[r2SCAN] BaSrAl₂Ge₂N₆ [Pmc2₁, no. 26], (110) facet (remark: about 0.9 eV more on a face of like energy): semilocal ionisation energy = 2.66 eV, semilocal electron affinity = 0.08 eV
[HSE06] MgNb₂O₆ [P3, no. 143]: calculated least direct gap = 4.93 eV, calculated band gap with spin-orbit coupling = 4.85 eV; vs observed: MgNb2O6 (Pbcn): optical gap = 4.2 eV (single crystal, 15 K, optical absorption edge)